Simulation summary

Task: estimate the r²SCAN result for La2IrTe in R-3m.
Answer: mass density 8.172 g cm⁻³, average distance from each atom to its closest neighbor 3.038 Å, lattice parameter a 4.301 Å, c lattice constant 22.74 Å and average nearest-neighbor distance at the 6-coordinate Ir site 2.942 Å

Task: estimate the HSE result for Ca3Mg2Cu2As4 in P-3m1 (in the Sr3Mg2Cu2As4 lattice).
Answer: average distance from each atom to its closest neighbor 2.746 Å and mean first-shell distance at the Ca site 3.241 Å

Q: What does r²SCAN give for Co2CuAl in Fm-3m (in the Rh2CuAl lattice)?
A: The mean density of states in a window of roughly ±0.2 eV centred on EF is 1.095 states/eV per atom, the avg. Fermi velocity vF is 2.689 10⁵ m/s, the degree of spin polarisation around EF is -66.50 % and the maximum local spin moment is 1.449 μB.

Q: What does GGA-PBEsol give for MgZrIrTl in F-43m?
A: The cell volume per atom is 18 Å3/atom.

Q: What does r2SCAN+rVV10 give for La2Co2Al in Immm (remark: doubtful: it includes the strain energy of another functional's geometry)?
A: The enthalpy of formation is -0.1 eV/atom.

Q: What does HSEsol give for TeO2 in Fdd2 (-1% uniaxial strain along [010])?
A: The theoretical energy band gap is 4.3 eV.
As measured, unstrained TeO2 (P43212) has a band gap of 3.69 eV (powder, 295 K, diffuse reflectance).

Q: What does HSE give for Sr2Pd in Fm-3m (remark: doubtful: it includes the strain energy of another functional's geometry)?
A: The enthalpy of formation is -0.5 eV/atom.

Task: estimate the r²SCAN result for MnNi3Ga2 in P-3m1.
Answer: enthalpy of formation -0.4 eV/atom

Q: What does r²SCAN give for Cd3AsBr2Cl in Pm?
A: The conduction-band effective mass is 0.19 m₀.

Task: estimate the GGA-PBEsol result for CaVB4 in P6/mmm.
Answer: mean density of states in a window of roughly ±0.2 eV centred on EF 0.396 states/eV per atom, Hill-averaged shear modulus GH 187.7 GPa, E_VRH 424.3 GPa, c11 501.0 GPa, c12 63.80 GPa and c13 59.85 GPa

Task: estimate the WC result for InAl2N3 in Cc.
Answer: theoretical energy band gap 2.2 eV

Task: estimate the SevenNet-l3i5 (machine-learned potential) result for Y4ZrTiZn6 in C2/m.
Answer: lowest q = 0 optical phonon frequency ν_opt (minus sign if imaginary) 59.38 cm-1